FeIr4Ge3 (P4/mmm) | PET-OMat-S (machine-learned potential) | softest optical mode frequency at q = 0 (negative if unstable) 26.27 cm⁻¹
BaSrPtBr (P21/m), on the lattice of BaSrPtI | MACE-MPA-0 (machine-learned potential) (remark: without LO-TO splitting) | highest optical phonon frequency at Γ 110 cm⁻¹
Rb2NaRhH6 (P-3m1) | DFT-PBEsol | c44 4.14 GPa | maximum phonon frequency at Γ (simulation cell) 1835 cm⁻¹ | Hill-averaged Poisson ratio 0.231 | longitudinal wave velocity of the polycrystalline aggregate 2.920 km s⁻¹ | speed of sound (shear waves, polycrystal) 1.726 km s⁻¹ | θ_D from elastic constants 219.0 K
TaW4Nb (Cmm2) | vdW-DF2 | V/N 17.7 Å^3/atom
wurtzite BP (P63mc), -3% biaxial strain in the (0001) plane | DFT-r2SCAN | strain along the (0001) plane normal 0.297 %
Nb2MnRu (Fm-3m) | revTPSS (remark: doubtful) | mean density of states in a window of roughly ±0.2 eV centred on E_F 0.875 states/eV per atom
double perovskite LiLa2NbO6, +3% shear strain between [001] and [010] | DFT-PBEsol | softest optical mode frequency at q = 0 (negative if unstable) 67.87 cm⁻¹
WVRh6 (P-6m2) | MACE-MPA-0 (machine-learned potential) | V/N 14.1 Å^3/atom
NaCuC2 (P4/mmm) | DFT-r2SCAN | softest optical mode frequency at q = 0 (negative if unstable) 98.68 cm⁻¹
MnCo (Pmma), +1% biaxial strain in the (001) plane | DFT-PBEsol | mean density of states in a window of roughly ±0.2 eV centred on E_F 1.033 states/eV per atom | ⟨v_F⟩ 2.698 10⁵ m/s | energy relative to the unstrained structure 4.173 meV/atom | mean in-plane stress (negative in compression) 6.325 GPa
LaZn3 (P63/mmc) | DFT-r2SCAN | formation energy -0.31 eV atom⁻¹
La2PdCuGe2 (P-6m2), at 6 GPa | optPBE-vdW | mean density of states in a window of roughly ±0.2 eV centred on E_F 0.746 states/eV per atom
GaSiO3 (P-31m) | DFT-r2SCAN | formation energy -2.46 eV atom⁻¹
spinel MgV2O4 (Fd-3m), +3% biaxial strain in the (001) plane | MACE-MPA-0 (machine-learned potential) (remark: not the ground state) | V/N 11.7 Å^3/atom; vs experimental value: unstrained MgV2O4 (Fd-3m): volume = 10.66 Å³/atom (diffraction)
V2AuC (R-3m) | PBEsol+DMFT | highest long-lived on-site d-electron moment in the paramagnetic (PM) phase 0.165 μ_B | largest instantaneous d-shell moment m_inst 1.810 μ_B | quasiparticle mass renormalization 1.231
RbNaMgSe2 (I-4m2) | DFT-r2SCAN | formation energy -1.36 eV atom⁻¹